DFT results

formula & symmetry & theory & formation energy [eV per atom] & expt. \\
\hline
Cd2NF & P-3m1 & PET-MAD-S 1.6 (machine-learned potential) & -0.55 & - \\
cubic Laves phase Ru$_{2}$Th & - & PET-OMat-S (machine-learned potential) & -0.28 & formation enthalpy = -86.69 kJ/mol (high-temperature direct synthesis calorimetry) \\
Ca5EuAg3Si5 & Cm & PBE+U & -0.46 & - \\
Ga$_{3}$InN$_{5}$Y & Imm2 & MACE-MPA-0 (machine-learned potential) & -0.25 & - \\